{"formula": "hexagonal Al2 As1 In1 P2", "sg": "P63mc", "xc": "LDA", "hole mass (harmonic mean over directions) [m_e]": 0.227}
{"formula": "monoclinic Ba4 Ca1 Ge4 Mg3", "sg": "Pm", "xc": "r²SCAN", "remark": "doubtful", "hole mass (harmonic mean over directions) [m_e]": 0.483}
{"formula": "alpha-SnSe", "sg": "Pnma", "case": "isolated sheet, 2 layers", "xc": "rev-vdW-DF2", "hole mass (harmonic mean over directions) [m_e]": 0.177}
{"formula": "orthorhombic ordered Sc0.2In0.6Ga0.2N", "sg": "Imm2", "xc": "r²SCAN", "hole mass (harmonic mean over directions) [m_e]": 0.658}
{"formula": "monoclinic Bi1 Sb2 Sc1 Se3 Te3", "sg": "Pm", "xc": "rev-vdW-DF2", "remark": "doubtful", "hole mass (harmonic mean over directions) [m_e]": 0.505}
{"formula": "pyrochlore-type Sc2Si2O7", "xc": "PBEsol", "hole mass (harmonic mean over directions) [m_e]": 1.370, "shear modulus (Hill average) [GPa]": 159.9, "Young's modulus (Hill average) [GPa]": 397.1, "elastic constant C11 [GPa]": 511.0, "elastic constant C12 [GPa]": 129.1, "elastic constant C44 [GPa]": 142.0, "experiment": "Sc2Si2O7 (beta (type C), C2/m): Young's modulus 229 GPa (ceramic, 300 K, nanoindentation)"}
{"formula": "Li2Ba2ZrS5", "sg": "C2/m", "xc": "optB88-vdW", "hole mass (harmonic mean over directions) [m_e]": 0.670}
{"formula": "monoclinic Cd3 Mg4 Mn1 S4 Te4", "sg": "Cm", "xc": "r²SCAN", "hole mass (harmonic mean over directions) [m_e]": 0.485, "largest spin moment on one atom [μB]": 4.415, "energy of mixing from MgCdSTe and MgMnSTe in the Pmc21 structure [meV/atom]": -0.879}
{"formula": "orthorhombic Nb1 O5 V1", "sg": "Pmn21", "xc": "r2SCAN+rVV10", "hole mass (harmonic mean over directions) [m_e]": 2.102}
{"formula": "monoclinic As2 Ge3 P1", "sg": "C2/m", "xc": "r2SCAN+rVV10", "hole mass (harmonic mean over directions) [m_e]": 0.312}
{"formula": "hexagonal In1 La3 Mn1 S7", "sg": "P63", "xc": "PBEsol", "remark": "not the ground state", "hole mass (harmonic mean over directions) [m_e]": 2.409, "shear modulus (Hill average) [GPa]": 26.03, "Young's modulus (Hill average) [GPa]": 67.29, "elastic constant C11 [GPa]": 100.4, "elastic constant C12 [GPa]": 32.27, "elastic constant C13 [GPa]": 43.54}
{"formula": "Cd6S5Se", "sg": "Cm", "xc": "PBEsol", "hole mass (harmonic mean over directions) [m_e]": 0.294}
{"formula": "rhombohedral ordered In0.4Al0.6P0.8Sb0.2", "sg": "R3m", "xc": "LDA", "hole mass (harmonic mean over directions) [m_e]": 0.256}
{"formula": "3R-Lu2CCl2", "xc": "r²SCAN", "hole mass (harmonic mean over directions) [m_e]": 1.014}
{"formula": "tetragonal Fr2 Nb1 Rb1 Te4", "sg": "I-42m", "xc": "PBEsol", "hole mass (harmonic mean over directions) [m_e]": 0.969, "elastic constant C11 [GPa]": 26.13, "elastic constant C12 [GPa]": 3.96, "elastic constant C13 [GPa]": 3.54, "elastic constant C33 [GPa]": 24.51}
{"formula": "monoclinic Al1 Cu1 S1 Se1", "sg": "Cc", "xc": "LDA", "hole mass (harmonic mean over directions) [m_e]": 0.477}
{"formula": "orthorhombic Cs2 Pd1 S2", "sg": "Immm", "xc": "r2SCAN+SOC", "hole mass (harmonic mean over directions) [m_e]": 1.251}
{"formula": "YBiMo2N6", "sg": "C2/c", "xc": "r²SCAN", "hole mass (harmonic mean over directions) [m_e]": 0.937, "median energy of the optical transitions [eV]": 4.782, "energy of mixing from YMoN3 and BiMoN3 in the C2/c structure [meV/atom]": -9.398}
{"formula": "monoclinic Hg1 Mg1 Te3 Zn1", "sg": "Cm", "xc": "PBEsol+D3", "hole mass (harmonic mean over directions) [m_e]": 0.164}
{"formula": "Cs2AgBiI5Br", "sg": "I4mm", "xc": "r²SCAN", "hole mass (harmonic mean over directions) [m_e]": 0.358}
{"formula": "tetragonal Ge1 Hf1 O4", "sg": "P4/nbm", "xc": "PBEsol", "remark": "doubtful: two programs disagree under PBEsol", "hole mass (harmonic mean over directions) [m_e]": 2.917}
{"formula": "tetragonal ordered Mg0.4Cd0.2Zn0.4Te", "sg": "I-4m2", "xc": "r²SCAN", "hole mass (harmonic mean over directions) [m_e]": 0.354}
{"formula": "monoclinic Ag1 Au1 Ca1 S4 Si1", "sg": "C2", "xc": "mBJ", "hole mass (harmonic mean over directions) [m_e]": 0.528, "median energy of the optical transitions [eV]": 6.677}
{"formula": "trigonal Ca2 Mg1 O3", "sg": "P-3m1", "xc": "r2SCAN+D3(BJ)", "hole mass (harmonic mean over directions) [m_e]": 0.940}